Computed values

V5Cr3 (R32, No. 155)
functional: vdW-DF3-opt2
DOS within ~0.4 eV of EF: 1.210 states/eV per atom
alloy formation energy referenced to the Pm-3n phases of chromium and vanadium: -4.679 meV/atom

Nb2Ir3Pt3 (Fmmm, No. 69)
functional: AM05
DOS within ~0.4 eV of EF: 0.599 states/eV per atom
energy of mixing ΔE_mix (reference states: NbIr3 and NbPt3, both in space group Pm-3m): -6.192 meV/atom

CuAu-I-type platinum manganese
functional: MS-PBEl
DOS within ~0.4 eV of EF: 0.411 states/eV per atom
maximum site-projected spin moment: 3.888 μ_B
measured: ordered moment 4.3 μB (powder, for Mn, 295 K, neutron diffraction)

PdPt2Te3Se3 (R3, No. 146)
functional: rVV10
DOS within ~0.4 eV of EF: 0.415 states/eV per atom
highest Gamma-point phonon wavenumber of the calculated cell: 183.2 cm-1